Calculations on MgNiO2 in P4/mmm with PET-OMat-S (machine-learned potential) yield a mean atomic volume of 9.5 Å3/atom.
Calculations on Co2Ag2SiGe3 in Pm, monoclinic with PBE yield a mean atomic volume of 15.7 Å3/atom.
With PW91, we obtain for ScInN2 in P4/mmm a mean atomic volume of 12.2 Å3/atom.
Calculations on ZrTi2 in P-6m2 with PET-OMAD-S (machine-learned potential) yield a mean atomic volume of 18.3 Å3/atom.
Calculations on NbWS2Se2 in Cm, monoclinic with r2SCAN+D3(BJ) yield a mean atomic volume of 19.7 Å3/atom.
When Sb2Te3 (R-3m) is measured, the volume is 31.97 Å³/atom (302 K, diffraction). Calculations on Sb2Te3 in Pnma, orthorhombic with LDA yield a mean atomic volume of 32.0 Å3/atom.
With SevenNet-0+D3(BJ) (machine-learned potential), we obtain for InGa5Te6 in Cm, monoclinic a mean atomic volume of 30.4 Å3/atom.
With rigid-ion Morse (force field), we obtain for MgZnTi2O6 in R3 a mean atomic volume of 10.5 Å3/atom.
With PBEsol, we obtain for PtSeTe in P3m1, trigonal a mean atomic volume of 21.8 Å3/atom.
Calculations on NbMoS2Se2 in Pm, monoclinic with rVV10 yield a mean atomic volume of 20.7 Å3/atom.
Calculations on NaCl-type BaO with AM05 yield a mean atomic volume of 21.2 Å3/atom.
Calculations on In2Ga4P3As3 in Cm, monoclinic with PBEsol yield a mean atomic volume of 23.0 Å3/atom.
Calculations on RuGe in Pm-3m, cubic with PBE yield a mean atomic volume of 14.0 Å3/atom.
As measured, AlN (P63mc) has a volume of 10.43 Å³/atom (diffraction). With r2SCAN+rVV10, we obtain for AlN in F-43m, cubic a mean atomic volume of 10.4 Å3/atom.
Calculations on ordered Al0.5Ga0.5As in Cm, monoclinic with PET-MAD-S 1.6+D3(BJ) (machine-learned potential) yield a mean atomic volume of 22.5 Å3/atom.
Calculations on LuCuAuIn in F-43m, cubic with r2SCAN yield a mean atomic volume of 18.8 Å3/atom.